formula & symmetry & case & observed & functional & remark & result \\
\hline
BAl$_6$P$_2$As$_5$ & Imm2 & +1% biaxial strain in the (001) plane, other dimensions held & - & DFT-PBEsol & - & calculated bandgap 0.59 eV \\
Ti$_3$MoAl$_2$ & Cmmm & - & - & DFT (r2SCAN) & - & heat of formation -0.41 eV per atom \\
W4Nb3ReSn4 & Amm2 & - & - & DFT-PBEsol & - & heat of formation -0.01 eV per atom \\
In$_2$Ga$_3$AlAs$_6$ & P2 & - & - & DFT (r2SCAN) & - & cell volume per atom 24.5 Å³ per atom \\
fcc Ir & Fm-3m & +3% biaxial strain in the (110) plane & - & GFN1-xTB (tight binding) & - & strain energy per atom 34.54 meV/atom; mean in-plane stress (negative in compression) 10.74 GPa \\
Pb$_2$Cd$_4$Se$_3$Te$_3$ & Cm & at 3 GPa & - & SevenNet-l3i5 (machine-learned potential) & - & cell volume per atom 31.1 Å³ per atom \\
C$_5$H$_5$NO$_3$S & P2$_1$/c & at 6 GPa & - & r2SCAN+rVV10 & doubtful & hole effective mass m$_h$* harmonically averaged over directions 4.169 m_0 \\
SrWO$_4$ & I4$_1$/amd & on the lattice of BaWO4 & - & DD-r2SCANH & - & calculated bandgap 8.07 eV \\
Nb$_2$VPt & P4$_2$/mmc & no spin & - & hybrid DFT (HSE06) & - & cell volume per atom 16.0 Å³ per atom \\
MnFeCo$_3$Ni$_3$ & C2/m & - & - & vdW-DF2 & - & cell volume per atom 12.0 Å³ per atom \\
NbTeSe & P-3m1 & - & - & DFT (r2SCAN) & - & density of states within about 0.4 eV of the Fermi energy 0.573 states/eV per atom \\
Hf4Se5S3 & Pm & - & - & rVV10 & - & bulk modulus 36 GPa \\
Pb2HfNbO6 & I4/mmm & - & - & DFT-PBEsol & - & calculated bandgap 0.00 eV \\
NbInF3 & Pm-3m & - & - & PET-MAD-S 1.6 (machine-learned potential) & doubtful: the cell is unstable against strain in DFT & elastic stiffness c11 104.9 GPa; elastic stiffness c12 39.14 GPa; elastic stiffness c44 -16.34 GPa \\
BC8 Si & - & +3% uniaxial strain along [110], other dimensions held & - & DFT (LDA) & - & strain energy per atom 8.693 meV/atom; uniaxial stress (tension positive) 5.086 GPa \\
TiPt$_2$Se$_5$Te & Cm & - & - & hybrid DFT (HSE06) & doubtful: it includes the strain energy of another functional's geometry & heat of formation -0.68 eV per atom \\
Hg4PbTe5 & R-3m & - & - & r2SCAN+SOC & doubtful: it includes the strain energy of another functional's geometry & heat of formation -0.13 eV per atom \\
cyclohexasulfur (S) & - & - & - & DFT (LDA) & - & hole effective mass m$_h$* harmonically averaged over directions 1.781 m_0 \\
MnNbZn$_6$ & P4/mmm & - & - & hybrid DFT (HSE06) & without LO-TO splitting & highest-frequency Γ mode without LO–TO splitting 231 cm^-1 \\
CS$_2$ & Cmce & at 2 GPa & - & PET-OMat-S+D3(BJ) (machine-learned potential) & - & cell volume per atom 21.4 Å³ per atom \\
La$_2$Ir$_4$Si$_4$ON & P4/mmm & - & - & MACE-MPA-0 (machine-learned potential) & - & heat of formation -1.35 eV per atom \\
RhSn$_2$ & Cmce & +1% biaxial strain in the (010) plane & unstrained RhSn2 (I4/mcm): volume 19.37 Å³/atom (diffraction) & MACE-MPA-0 (machine-learned potential) & - & cell volume per atom 21.0 Å³ per atom \\
BaPb2Te3 & P-3m1 & - & - & DFT (LDA) & - & calculated bandgap 1.12 eV \\
Sr$_2$Rh$_2$Ni & Immm & - & - & DFT-PBEsol & - & cell volume per atom 21.0 Å³ per atom \\